Calculated properties

With hybrid DFT (HSE06), we obtain for barium chloroiodide [Pnma] a calculated direct band gap of 4.65 eV.
Calculations on Pb2YTaO6 [Fm-3m] with hybrid DFT (HSE06) yield a calculated direct band gap of 3.39 eV.
Calculations on Cs4Pb3F10 [Pc] with hybrid DFT (HSE06) yield a calculated direct band gap of 4.98 eV and a calculated SOC-corrected band gap of 4.02 eV.
With HSE06+D3, we obtain for beta-zirconium nitride chloride a calculated direct band gap of 3.19 eV, a density of 4.68 g cm⁻³ and a signed distance to the hull of all other phases (positive above) of -171 meV/atom. In experiments on it, the smallest direct gap is 3.4 eV (at an unstated temperature, by optical absorption).
Calculations on W2Sb3O9(BO3) [P1] with hybrid DFT (HSE06) yield a calculated direct band gap of 3.42 eV.
Calculations on thallium bismuth selenide [R-3m] with hybrid DFT (HSE06) yield a calculated direct band gap of 0.60 eV.
With hybrid DFT (HSE06), we obtain for zinc selenocyanate [I-4] a calculated direct band gap of 4.70 eV.
With hybrid DFT (HSE06), we obtain for zinc iodate [P3] a calculated direct band gap of 4.68 eV.
With hybrid DFT (HSE06), we obtain for thallium bismuth sulfide [R3m] a calculated direct band gap of 1.13 eV. Experimentally, TlBiS2 (R-3m) has a band gap of 0.4 eV.
Calculations on K2Pb(CO3)2 [R-3m] with hybrid DFT (HSE06) yield a calculated direct band gap of 4.81 eV and a calculated SOC-corrected band gap of 4.27 eV.
Calculations on SiClF2 [P-1] with hybrid DFT (HSE06) yield a calculated direct band gap of 2.87 eV.
Calculations on TlCa2SbSe4 [Cmmm] with hybrid DFT (HSE06) yield a calculated direct band gap of 0.32 eV.
With hybrid DFT (HSE06), we obtain for calcium zirconium borate [R-3] a calculated direct band gap of 6.32 eV.
Calculations on PtGeO4 [P2/m] with hybrid DFT (HSE06) yield a calculated direct band gap of 1.41 eV.
Calculations on CsP4O6Cl [P6/mmm] with hybrid DFT (HSE06) yield a calculated direct band gap of 4.58 eV.
Calculations on Li2AgBiSe3 [Cc] with hybrid DFT (HSE06) yield a calculated direct band gap of 2.20 eV.
Calculations on CsCo2NbSe6 [C2] with hybrid DFT (HSE06) yield a calculated direct band gap of 1.11 eV.
With hybrid DFT (HSE06), we obtain for lithium tetrachloroiodate [P-1] a calculated direct band gap of 3.27 eV.
With hybrid DFT (HSE06), we obtain for K2BaSnTe4 [I-42m] a calculated direct band gap of 1.56 eV.
With hybrid DFT (HSE06), we obtain for platinum(II) iodide [C2/m] a calculated direct band gap of 1.92 eV.
With hybrid DFT (HSE06), we obtain for BaY2Si3O10 [P4/mmm] a calculated direct band gap of 5.44 eV.
With hybrid DFT (HSE06), we obtain for SbI [C2/m] a calculated direct band gap of 1.31 eV.
With hybrid DFT (HSE06), we obtain for NaBP2O7 [P21/c] a calculated direct band gap of 8.13 eV.
With DFT (r2SCAN), we obtain for rock-salt SnTe [Fm-3m] a calculated direct band gap of 0.15 eV. In the lab, SnTe (Fm-3m) shows a band gap of 0.18 eV (NaCl type, at L).